Calculations on dicalcium plumbide (Ca<sub>2</sub>Pb) in Pnma, orthorhombic with r²SCAN+rVV10 yield a volume of 32 Å^3/atom.
With DFT (r2SCAN), we obtain for CsPd4As2 in R-3m a volume of 22 Å^3/atom.
Calculations on LiAuS<sub>2</sub> in P-1, triclinic with DFT (r2SCAN) yield a volume of 19 Å^3/atom.
Calculations on α-zirconium(II) iodide in P2<sub>1</sub>/m, monoclinic with r²SCAN+rVV10 yield a volume of 32 Å^3/atom. In the lab, it shows a volume of 31.61 Å³/atom (diffraction).
Calculations on Lu<sub>3</sub>GaO<sub>6</sub> in P2<sub>1</sub>/c, monoclinic with hybrid DFT (HSE06) yield a volume of 12 Å^3/atom.
Calculations on TiVAl2 in P4/mmm with DFT (r2SCAN) yield a volume of 15 Å^3/atom.
Calculations on Lu2BiO3F3 in Imm2 with hybrid DFT (HSE06) yield a volume of 14 Å^3/atom.
With HSEsol, we obtain for BaAgP in P6<sub>3</sub>/mmc, hexagonal a volume of 25 Å^3/atom. As measured, it has a volume of 25.76 Å³/atom (diffraction).
With DFT (PBE), we obtain for orthorhombic Bi2 Hg2 Li1 Pd1 in F222, no. 22 a volume of 23 Å^3/atom.
With DFT (r2SCAN), we obtain for Sr<sub>7</sub>P<sub>2</sub>N<sub>8</sub> in Cmce, orthorhombic a volume of 17 Å^3/atom.
With r²SCAN+D4, we obtain for C2N4TeS in Cm a volume of 16 Å^3/atom.
Calculations on Li<sub>3</sub>MgNi<sub>2</sub>O<sub>6</sub> in C2/m, monoclinic with r²SCAN+U yield a volume of 8 Å^3/atom.